DFT results

[HSE06@PBE] Ge3Si3N8 in P-6, +2% biaxial strain in the (0001) plane: theoretical electronic band gap = 4.26 eV
[DFT-PBEsol] BaFCl in P4/nmm, on the lattice of SrFCl (remark: without LO-TO splitting): highest optical phonon frequency at Γ = 346 cm^-1
[HSE06@PBE] Ca2SrF6 in P-3m1, biaxial ε∥ = -2.4%, (0001) plane: theoretical electronic band gap = 9.38 eV
[DFT-PBE] LaOBiS2, ultrathin sheet, +2% in-plane biaxial strain: strain energy per atom = 8.108 meV per atom, mean in-plane 2D stress (positive = tensile) = 4.002 N/m
[PET-MAD-S 1.6 (machine-learned potential)] NbHfSiGe in Pmmm: volume = 17.3 Å³/atom
[DFT-PBEsol] Sn2CuAu in P-3m1, uniaxially strained by -3.6% along [0001], zero transverse strain (remark: without LO-TO splitting): highest optical phonon frequency at Γ = 258 cm^-1
[rigid-ion Morse (force field)] ordered Sn0.25Si0.75O2 in P2/m, biaxial ε∥ = +1.6%, (001) plane: strain energy per atom = 6.480 meV per atom, mean biaxial stress (tension positive) = 6.941 GPa
[DFT-PBEsol] SrCdSnH2 in P3m1: unit cell dimension a = 4.751 angstrom, lattice parameter c = 4.707 angstrom, mass density = 5.790 g/cm3, mean NN distance = 2.041 angstrom
[HSE06@PBE] HfGeSi4N8 in I-4, uniaxially strained by +1.5% along [001], zero transverse strain: theoretical electronic band gap = 3.83 eV
[PW91] Nb2TaC3 in C2/c: N(E) within ~0.4 eV of EF = 0.359 states/eV per atom
[DFT-PBEsol] HfMgSi in P63/mmc: volume = 17.4 Å³/atom
[PET-OMAD-S (machine-learned potential)] YLaN2 in R-3m: volume = 16.2 Å³/atom
[MACE-MPA-0 (machine-learned potential)] Al3Ge2 in P4/mbm: volume = 17.9 Å³/atom
[DFT-r2SCAN] hcp Sc in P63/mmc: N(E) within ~0.2 eV of EF = 1.935 states/eV per atom, avg. Fermi velocity vF = 2.356 10⁵ m/s
[DFT-PBE] MoZrS4, ultrathin sheet, +0.5% in-plane biaxial strain (remark: doubtful: the gap is so narrow that the bands may be crossed or inverted): theoretical minimum direct band gap = 0.238 eV
[HSE06@PBE] SnNaN in P63mc, -3% axial strain in the [0001] direction: theoretical electronic band gap = 1.84 eV
[PET-MAD-S 1.6+D3(BJ) (machine-learned potential)] Sb2SeTe2 in R3m, +1% uniaxial strain along [1-100]: volume = 30.8 Å³/atom [experimental value: unstrained Sb2SeTe2 (R-3m): volume 30.32 Å³/atom (302 K, diffraction)]
[MACE-MPA-0 (machine-learned potential)] AlGa2Pd3I2 in I-4m2 (remark: doubtful: it includes the strain energy of another functional's geometry): ΔHf = -0.45 eV per atom
[DFT-PBEsol] TiCdCu2S4 in I-42m, biaxial ε∥ = -2.25%, (110) plane: (110) out-of-plane strain = 2.559 %
[DFT-PBEsol] AlInSc2N4 in P4/mmm (remark: without LO-TO splitting): highest optical phonon frequency at Γ = 741 cm^-1
[DFT-r2SCAN] Ga3ScC3 in P-6m2, constrained to the ScIn3C3 lattice: N(E) within ~0.2 eV of EF = 0.551 states/eV per atom
[r2SCAN+D3(BJ)] HfO2 in Pca21: ΔHf = -3.82 eV per atom [experimental value: HfO2 (P21/c): formation enthalpy -1145 kJ/mol (298 K, Barin thermochemical tables)]
[MACE-MPA-0 (machine-learned potential)] InTe in Pnnm (remark: doubtful: it relaxed to a cell whose proportions differ from the given one's by over 8%; without LO-TO splitting): highest optical phonon frequency at Γ = 178 cm^-1
[GFN1-xTB (tight binding)] 4H-SiC, 5 GPa: lowest q = 0 optical phonon frequency ν_opt (minus sign if imaginary) = 168.3 cm^-1
[PET-OMAD-S (machine-learned potential)] Mg6S3SeTe2 in P3m1: GH = 13.17 GPa, E_VRH = 35.98 GPa, second-order elastic constant C11 = 66.83 GPa, second-order elastic constant C12 = 39.27 GPa, second-order elastic constant C13 = 30.55 GPa, second-order elastic constant C33 = 67.16 GPa
[DFT-PBEsol] ordered LiCl0.5Br0.5 in P3m1, biaxial ε∥ = +1%, (0001) plane: strain energy per atom = 0.438 meV per atom, mean biaxial stress (tension positive) = 0.310 GPa
[PBEsol0] Hf2Zr2SnO10 in R-3m: theoretical electronic band gap = 5.00 eV
[GW (G₀W₀@PBE)] HfSSe in P3m1: theoretical electronic band gap = 1.30 eV
[DFT-PBE] InNaBr4 in R-3m: ΔHf = -0.96 eV per atom
[DFT-r2SCAN] TiS in P63/mmc, +1.5% biaxial strain in the (0001) plane: N(E) within ~0.2 eV of EF = 0.727 states/eV per atom, avg. Fermi velocity vF = 2.766 10⁵ m/s, strain energy per atom = 4.846 meV per atom, mean biaxial stress (tension positive) = 3.104 GPa
[PET-OMat-S (machine-learned potential)] InBN2 in R3m: ΔHf = 0.13 eV per atom
[PET-MAD-S 1.6 (machine-learned potential)] Al3P2As in Cm: GH = 44.73 GPa, E_VRH = 112.0 GPa, largest normal-mode wavenumber at the simulation cell's Brillouin-zone center = 428.6 cm^-1, energy difference ΔE with respect to the Imm2 ordered configuration = 1.739 meV per atom